We ran r²SCAN on PtRh9Co2 (space group P4/mmm) and found that its average volume per atom is 13.6 Å³/atom.

When CaBaBr4 (space group P2/c) is calculated with r2SCAN+rVV10, the average volume per atom is 34.7 Å³/atom.

When Ga3Pt2PdSc3 (space group P-62m) is calculated with r²SCAN, the average volume per atom is 17.2 Å³/atom.

We ran r²SCAN on In2Zr6H (space group Fm-3m) and found that its average volume per atom is 20.0 Å³/atom.

When Ni9Zn2O13 (space group C2/m) is calculated with r2SCAN+U, the average volume per atom is 9.3 Å³/atom.

As measured, C4H14Cl2NO8Sm (P21) has a volume of 10.70 Å³/atom (293 K, diffraction). When C4H14Cl2NO8Sm (space group P2_1) is calculated with r2SCAN+rVV10, the average volume per atom is 10.1 Å³/atom.

We ran r²SCAN on GeIrSe (space group P21/c) and found that its average volume per atom is 18.1 Å³/atom.

When Mo3Ti3Ge2Si (space group P-62m) is calculated with r²SCAN, the average volume per atom is 15.4 Å³/atom.

When CrK2S4 (space group Pnma) is calculated with r2SCAN+rVV10, the average volume per atom is 25.3 Å³/atom.

When K3Al2Bi3 (space group Cmcm) is calculated with r2SCAN+rVV10, the average volume per atom is 35.8 Å³/atom.

When Fe2Ni3Pd3 (space group Pmmm) is calculated with r²SCAN, the average volume per atom is 12.7 Å³/atom.

We ran r²SCAN on Np2CrNa3S6 (space group C2/m) and found that its average volume per atom is 22.2 Å³/atom.